- In5P2As3 (C2): r²SCAN+SOC theoretical largest gap near E_F 0.383 eV, theoretical electronic gap between occupied and empty levels 0.383 eV [expt.: In5P2As3 (alloy, F-43m): band gap = 0.79 eV (film, 77 K, photoluminescence)]
- SnWO5 (C2), In substituting for Sn, 1 in 4: hybrid DFT (HSE06) (remark: doubtful) theoretical largest gap near E_F 2.219 eV